SnSi2 in P-3m1 / GFN1-xTB (tight binding) / volume per atom: 24.9 Å^3/atom
β-TiPt / PW91 / volume per atom: 16.1 Å^3/atom [observed: volume = 16.26 Å³/atom (diffraction)]
SrInGe in Pnma, +2% axial strain in the [100] direction / DFT-PBEsol / volume per atom: 26.5 Å^3/atom
half-Heusler MgNiBi in F-43m, at 2 GPa / DFT-r2SCAN / volume per atom: 19.4 Å^3/atom